{"compound": "SnHfS₄", "space_group": "#12", "method": "HSE06+D3", "calculated band gap E_g [eV]": 1.10}
{"compound": "Hg₃BeS₄", "space_group": "#215", "system": "2 GPa", "method": "DFT-LDA", "mean atomic volume [Å3/atom]": 20.8}
{"compound": "NiBa₃N₂O", "space_group": "#123", "method": "SOGGA", "total magnetic moment per atom [μB/atom]": 0.25}
{"compound": "ScAgSeTe", "space_group": "#160", "method": "PET-OMat-S+D3(BJ) (machine-learned potential)", "E_form [eV atom⁻¹]": -0.77}
{"compound": "KAuCl4", "space_group": "P21/c", "method": "optB88-vdW", "mean atomic volume [Å3/atom]": 27.4, "lab value": "volume 27.61 Å³/atom (diffraction)"}
{"compound": "Li2AlBSe4", "space_group": "I-4", "method": "OFR2", "hole effective mass (harmonic mean over directions) [m_0]": 0.480}
{"compound": "Hf4Pt4TlInSb2", "space_group": "I-4", "method": "PET-OMat-S (machine-learned potential)", "mean atomic volume [Å3/atom]": 21.7}
{"compound": "Cd₃PbS₃Se", "space_group": "#160", "system": "2 GPa", "method": "PBEsol+D3(BJ)", "calculated minimum direct energy gap [eV]": 1.140}
{"compound": "NaBaLaBr6", "space_group": "P3", "method": "GGA-PBEsol", "C33 [GPa]": 44.24, "C44 [GPa]": 19.20, "Hill-averaged Poisson ratio": 0.303, "polycrystalline longitudinal elastic wave velocity v_l [km s⁻¹]": 3.204, "speed of sound (shear waves, polycrystal) [km s⁻¹]": 1.704, "θ_D from the mean sound velocity [K]": 183.2}
{"compound": "RhTa", "space_group": "#123", "method": "TM", "mean atomic volume [Å3/atom]": 15.6}
{"compound": "CuGeF₄", "space_group": "#15", "system": "6 GPa", "method": "MACE-MPA-0 (machine-learned potential)", "mean atomic volume [Å3/atom]": 12.5}
{"compound": "ordered In₀.₁₂₅Ga₀.₆₂₅Al₀.₂₅As", "space_group": "#5", "method": "DSH", "calculated minimum direct energy gap [eV]": 1.642}
{"compound": "CdGaCuPt", "space_group": "#216", "method": "GGA-PBEsol", "E_form [eV atom⁻¹]": -0.20}
{"compound": "PtNi₃Ta₈", "space_group": "#72", "method": "PET-OMat-S (machine-learned potential)", "mean atomic volume [Å3/atom]": 16.2}
{"compound": "Ti₃Te₄", "space_group": "#166", "method": "rev-vdW-DF2", "density [g/cm^3]": 6.228, "mean nearest-neighbor separation [angstrom]": 2.782, "lattice parameter a [angstrom]": 3.824, "length of lattice vector c [angstrom]": 41.31, "average distance from the Ti site to its 6 nearest neighbors [angstrom]": 2.814}
{"compound": "LaSiNbO₆", "space_group": "#163", "method": "MS2", "calculated minimum direct energy gap [eV]": 3.550}
{"compound": "Co3P", "space_group": "I-4", "method": "HSE", "density of states N(E) averaged over approximately E_F ± 0.4 eV [states/eV per atom]": 0.214, "spin polarization near the Fermi level [%]": -5.03, "largest local spin magnetic moment μ_spin [μ_B]": 1.931}
{"compound": "Mn4P3", "space_group": "C2/m", "method": "r²SCAN", "shortest center-to-vertex distance in the Mn coordination polyhedron [angstrom]": 2.281, "largest Mn–ligand distance in the first coordination shell [angstrom]": 2.510}
{"compound": "Ni₅Li", "space_group": "#155", "system": "NSP calculation", "method": "WC", "density of states N(E) averaged over approximately E_F ± 0.4 eV [states/eV per atom]": 1.948}
{"compound": "CS₁₄", "space_group": "#166", "system": "0.5 GPa", "method": "TASK", "remark": "doubtful", "electron effective mass [m_0]": 0.81}
{"compound": "Cr₂MoGe", "space_group": "#40", "method": "PET-OMat-S (machine-learned potential)", "mean atomic volume [Å3/atom]": 13.2}
{"compound": "β-Li₃PO₄", "space_group": "#31", "system": "-3% uniaxial deformation along [100], cell otherwise fixed", "method": "HSE", "calculated minimum direct energy gap [eV]": 8.088, "lab value": "unstrained Li3PO4 (Pnma): optical gap 8.16 eV (single crystal, 293 K, optical absorption edge at K = 100 cm-1)"}
{"compound": "In₄Ir", "space_group": "#229", "system": "constrained to the CoIn₄ lattice", "method": "GGA-PBEsol", "density of states N(E) averaged over approximately E_F ± 0.2 eV [states/eV per atom]": 0.735}
{"compound": "C6H11Cl3O2", "space_group": "P21/c", "method": "DD-RSH-CAM", "calculated band gap E_g [eV]": 9.91}
{"compound": "SnTaBa₂O₆", "space_group": "#123", "method": "SevenNet-l3i5 (machine-learned potential)", "bulk modulus B_0 [GPa]": 102}
{"compound": "MgCaSrH₆", "space_group": "#156", "method": "LAK", "hole effective mass (harmonic mean over directions) [m_0]": 0.533}
{"compound": "SnHf₄S₉Se", "space_group": "#156", "system": "6 GPa", "method": "TASK", "electron effective mass [m_0]": 0.52}
{"compound": "AlSr₂BaO₄F", "space_group": "#140", "system": "(110)-plane biaxial strain: -2.4%, cell clamped out of plane", "method": "HSE", "mean nearest-neighbor separation [angstrom]": 2.106, "shortest center-to-vertex distance in the F coordination polyhedron [angstrom]": 2.513, "largest F–ligand distance in the first coordination shell [angstrom]": 3.093}
{"compound": "PbAl₂MgO₆", "space_group": "#164", "method": "LAK", "remark": "doubtful: it includes the strain energy of another functional's geometry", "E_form [eV atom⁻¹]": -2.39}
{"compound": "Sn₂In₄FeSc₂", "space_group": "#139", "method": "MACE-MPA-0 (machine-learned potential)", "mean atomic volume [Å3/atom]": 22.9}
{"compound": "BiLuBa₂O₆", "space_group": "#123", "system": "P4/mmm ordering, 33% unlike pairs", "method": "AM05", "remark": "doubtful: it includes the strain energy of another functional's geometry", "energy relative to the Fm3̄m ordering [meV atom⁻¹]": 68.11}
{"compound": "ScB₃N₄", "space_group": "#38", "method": "PET-OMat-S (machine-learned potential)", "E_form [eV atom⁻¹]": -0.79}